Calculated properties

tetragonal SrAl₆ (P4/mmm, no. 123) by r2SCAN => density of states within about 0.4 eV of the Fermi level 0.284 states/eV per atom
AlB2-type manganese diboride, Mn-site In, 1 in 8 by AM05 => density of states within about 0.4 eV of the Fermi level 0.371 states/eV per atom, spin polarisation near the Fermi level 5.25 %, net spin moment of the cell 3.643 μB, largest spin moment on one atom 2.683 μB
tetragonal YRuIrB₂ (I4̄m2, no. 119), Ru-site Pt, 1 in 5 by r2SCAN => density of states within about 0.4 eV of the Fermi level 0.279 states/eV per atom
rhombohedral Ti₅V₂C₃ (R3̄m, no. 166), C-site O (site 1 of 2), 1 in 12 by r2SCAN+D3(BJ)-ATM (remark: doubtful: the cells may differ in a second way, such as a distortion that only some of them made, so their differences needn't come from the stated change) => density of states within about 0.4 eV of the Fermi level 0.742 states/eV per atom
hexagonal Hf₅Al (P6̄2m, no. 189) by LAK => density of states within about 0.4 eV of the Fermi level 0.638 states/eV per atom
trigonal tantalum disilicide (TaSi₂) (P3₁12, no. 151), Si-site Ru, 1 in 18 by PBEsol => density of states within about 0.4 eV of the Fermi level 0.380 states/eV per atom
GeSi15 (R3), neutral Si vacancy (site 1 of 7), 32-atom cell by GFN1-xTB (tight binding) => density of states within about 0.4 eV of the Fermi level 0.360 states/eV per atom
trigonal HfMoN (P3m1, no. 156), N-site P, 1 in 9 by HSE06 => density of states within about 0.4 eV of the Fermi level 0.293 states/eV per atom
cubic titanium carbide, Ti-site Ru, 1 in 16 by HSE06 => density of states within about 0.4 eV of the Fermi level 0.245 states/eV per atom
D1a MoNi₄ by r2SCAN => density of states within about 0.4 eV of the Fermi level 1.037 states/eV per atom, shear modulus (Hill average) 97.56 GPa, Young's modulus (Hill average) 258.9 GPa, elastic constant C11 348.8 GPa, elastic constant C12 185.6 GPa, elastic constant C13 210.8 GPa; vs lab value: Ni0.8Mo0.2 (alloy, Fm-3m): Young's modulus 189 GPa (film, electrodeposited, 29 wt% Mo, about 6 nm grains, nanoindentation)
cubic Co₂FeSi (Fm3̄m, no. 225) by vdW-DF2 => density of states within about 0.4 eV of the Fermi level 1.200 states/eV per atom, spin polarisation near the Fermi level -66.92 %, largest spin moment on one atom 2.739 μB; vs lab value: ordered moment 2.6 μB (L2_1 full Heusler, for Fe, 300 K, XMCD at L2)
orthorhombic Zr₄N₃ (Cmmm, no. 65) by MS1 => density of states within about 0.4 eV of the Fermi level 0.382 states/eV per atom
cubic perovskite BaNbO3 (Pm-3m), Re substituting for Nb, 1 in 8 by rVV10 (remark: doubtful) => density of states within about 0.4 eV of the Fermi level 0.260 states/eV per atom
tetragonal TiPt₂Al (P4/mmm, no. 123), neutral Al-on-Ti antisite, under -1% of biaxial strain in the (001) plane, 48-atom cell by HISS => density of states within about 0.4 eV of the Fermi level 0.363 states/eV per atom
monoclinic Ge₇Si₄C₃ (Cm, no. 8), C-site N (site 1 of 3), 1 in 9 by GFN1-xTB (tight binding) => density of states within about 0.4 eV of the Fermi level 0.137 states/eV per atom
trigonal Y₂HfN₃ (P3̄m1, no. 164), Hf-site Sn, 1 in 4 by HISS => density of states within about 0.4 eV of the Fermi level 0.189 states/eV per atom
rhombohedral Co₃ZnC (R3̄m, no. 166), Zn-site Mg, 1 in 7 by PBEsol => density of states within about 0.4 eV of the Fermi level 0.968 states/eV per atom, spin polarisation near the Fermi level -27.99 %, net spin moment of the cell 7.092 μB, largest spin moment on one atom 0.377 μB
rhombohedral Ta₄Mo₂RuCo (R3̄m, no. 166), neutral Ta vacancy (next to 1 Co, 4 Mo and 3 Ru), 32-atom cell by SOGGA => density of states within about 0.4 eV of the Fermi level 0.658 states/eV per atom, spin polarisation near the Fermi level 8.37 %, net spin moment of the cell 0.939 μB, largest spin moment on one atom 0.495 μB
trigonal HfCo₂NiSi₅ (P3m1, no. 156), Si-site Ga (site 5 of 5), 1 in 20 by rev-vdW-DF2 => density of states within about 0.4 eV of the Fermi level 0.401 states/eV per atom
Ca2CoCu2O5 (Cmmm) by MS-PBEl => density of states within about 0.4 eV of the Fermi level 0.256 states/eV per atom, spin polarisation near the Fermi level -12.24 %, largest spin moment on one atom 1.803 μB
ScPd2Cu (Fmmm) by LDA => density of states within about 0.4 eV of the Fermi level 0.333 states/eV per atom
tetragonal CaMnAsH (P4/nmm, no. 129), neutral H vacancy, 32-atom cell by HSE06 => density of states within about 0.4 eV of the Fermi level 0.168 states/eV per atom, spin polarisation near the Fermi level -29.70 %, net spin moment of the cell 38.27 μB, largest spin moment on one atom 4.430 μB
orthorhombic TaNb₂WP₄ (Pmm2, no. 25), neutral N interstitial, 32-atom cell by HSE06 (remark: doubtful: the average over energy may be far from the value at the Fermi level itself, and can even change the other way) => density of states within about 0.4 eV of the Fermi level 0.266 states/eV per atom
BaCo2S3 (Cmcm), Cl substituting for S (4-fold site), 1 in 12 by PBEsol (remark: doubtful) => density of states within about 0.4 eV of the Fermi level 0.767 states/eV per atom, spin polarisation near the Fermi level -1.29 %, net spin moment of the cell 9.425 μB
A15 Mo3Ge (Pm-3n), Sb substituting for Ge, 1 in 8 by LDA => density of states within about 0.4 eV of the Fermi level 0.515 states/eV per atom
hexagonal La₂IrGe₃ (P6/mmm, no. 191) by r2SCAN+D3(BJ)+SOC => density of states within about 0.4 eV of the Fermi level 0.405 states/eV per atom
Ta3W3C2N4 (P3m1) by HSE06 => density of states within about 0.4 eV of the Fermi level 0.127 states/eV per atom, shear modulus (Hill average) 285.5 GPa, Young's modulus (Hill average) 690.2 GPa, elastic constant C11 755.1 GPa, elastic constant C12 223.8 GPa, elastic constant C13 163.2 GPa
tetragonal La₂Ni₄AgP₃ (P4̄m2, no. 115), neutral Ag-on-Ni antisite (site 3 of 3), 30-atom cell by HSE06 => density of states within about 0.4 eV of the Fermi level 0.327 states/eV per atom
Ca2RuAlO6 (Fm-3m) by PBEsol (remark: not the ground state) => density of states within about 0.4 eV of the Fermi level 0.360 states/eV per atom, spin polarisation near the Fermi level -3.34 %, largest spin moment on one atom 1.097 μB
tetragonal CdSnS₂ (P4/mmm, no. 123), neutral H interstitial, 32-atom cell by rev-vdW-DF2 => density of states within about 0.4 eV of the Fermi level 0.137 states/eV per atom
tetragonal CaFe₂Si₂ (I4/mmm, no. 139), neutral Fe vacancy, 25-atom cell by HSEsol => density of states within about 0.4 eV of the Fermi level 0.371 states/eV per atom, spin polarisation near the Fermi level 4.75 %, net spin moment of the cell 23.63 μB, largest spin moment on one atom 2.939 μB
tetragonal MgZr₄Cu (P4/mmm, no. 123), Mg-site Au, 1 in 4 by r2SCAN+SOC => density of states within about 0.4 eV of the Fermi level 0.804 states/eV per atom